First-principles data

crystal & symmetry & expt. & theory & remark & result \\
\hline
Co₂VGa & Fm-3m, No. 225 & - & r2SCAN+rVV10 & - & Co spin moment 1.11 Bohr magnetons; V spin moment 0.01 Bohr magnetons \\
Co3Sn2S2 & R-3m & ordered moment = 0.3 μB (rhombohedral shandite, for Co, earlier transport measurements as cited) & vdW-DF-cx & - & Co spin moment 0.34 Bohr magnetons \\
B2 CoAl & Pm-3m & - & LAK & - & Co spin moment 1.08 Bohr magnetons \\
inverse spinel cobalt gallate & Imma, No. 74 & - & HSEsol & - & Co spin moment 2.58 Bohr magnetons \\
rock-salt cobalt(II) oxide & - & ordered moment = 3.8 μB (NaCl type, for Co, extrapolated to 0 K) & revTPSS & - & Co spin moment 2.42 Bohr magnetons \\
Co2TiGa & Fm-3m & - & r²SCAN & - & Co spin moment 1.19 Bohr magnetons \\
Co₂TiSi & Fm-3m, No. 225 & - & revPBE & - & Co spin moment 1.04 Bohr magnetons; Ti spin moment 0.02 Bohr magnetons \\
full-Heusler Co₂FeGa & - & - & r2SCAN+rVV10 & - & Co spin moment 1.32 Bohr magnetons; Fe spin moment 2.94 Bohr magnetons \\
Heusler Co₂MnSi & - & ordered moment = 0.75 μB (Heusler, for Co), ordered moment = 3.57 μB (Heusler, for Mn) & HSEsol & - & Co spin moment 1.09 Bohr magnetons; Mn spin moment 3.33 Bohr magnetons \\
perovskite rubidium cobalt fluoride & - & RbCoF3 (phase not stated): ordered moment = 3 μB (for Co, 4.2 K) & vdW-DF-cx & - & Co spin moment 2.48 Bohr magnetons \\
hcp Co & P63/mmc & ordered moment = 1.71 μB (powder, for Co) & AM05 & - & Co spin moment 1.64 Bohr magnetons \\
CoS2 & Pa-3 & ordered moment = 0.85 μB (for Co, neutron diffraction) & optB86b-vdW & - & Co spin moment 0.87 Bohr magnetons \\
cobalt(II) fluoride (CoF₂) & P4₂/mnm, No. 136 & ordered moment = 2.57 μB (for Co, at a low temperature) & vdW-DF2 & - & Co spin moment 2.54 Bohr magnetons \\
Co2B & I4/mcm & ordered moment = 0.764 μB (for Co, saturation magnetization) & AM05 & - & Co spin moment 0.92 Bohr magnetons \\
Co3O4 & Fd-3m & ordered moment = 3.26 μB (spinel, for Co, 4.2 K, Co2+ on tetrahedral A sites) & HSE06+D3 & D3 may have made this false & Co spin moment 2.46 Bohr magnetons \\
Cu2CoSnS4 & I-42m & - & PBE+D3 & D3 may have made this false & Co spin moment 1.87 Bohr magnetons \\
garnet-type Co₃Al₂Si₃O₁₂ & - & - & vdW-DF2 & - & Co spin moment 2.55 Bohr magnetons \\
Heusler Co₂TiAl & Fm-3m, No. 225 & ordered moment = 0.35 μB (for Co) & BLYP & - & Co spin moment 0.62 Bohr magnetons \\
Co2Si & Pnma & - & BLYP & - & Co spin moment 0.57 Bohr magnetons \\
Heusler Co2FeGe & Fm-3m & ordered moment = 2.56 μB (for Fe, 5 K, powder neutron diffraction) & r2SCAN0 & - & Co spin moment 1.62 Bohr magnetons; Fe spin moment 3.38 Bohr magnetons \\
CoNb2O6 & Pbcn & - & r2SCAN+D4 & - & Co spin moment 2.54 Bohr magnetons \\
Sr2Co2O5 & Ima2 & ordered moment = 3.12 μB (for Co, give or take 0.13, the larger of two, on the octahedral site, at 10 K, by neutron diffraction, on a powder) & r²SCAN & - & Co spin moment 2.71 Bohr magnetons; O spin moment 0.31 Bohr magnetons \\
C15 TaCo2 & Fd-3m & - & r2SCAN0 & - & Co spin moment 2.07 Bohr magnetons \\
ilmenite-type cobalt titanate & - & ordered moment = 3.08 μB (for Co, at 1.5 K, by neutron diffraction, on a powder) & B3LYP & - & Co spin moment 2.58 Bohr magnetons \\
CoPt3 & Pm-3m & ordered moment = 1.64 μB (Cu3Au type, for Co, atomically ordered), ordered moment = 0.26 μB (for Pt, polarized neutron diffraction) & r2SCANh & - & Co spin moment 2.43 Bohr magnetons; Pt spin moment 0.35 Bohr magnetons \\
linnaeite (tricobalt tetrasulfide) & - & - & LAK & - & Co spin moment 2.34 Bohr magnetons \\
LaCoGe₃ & I4mm, No. 107 & - & rVV10 & - & Co spin moment 0.00 Bohr magnetons \\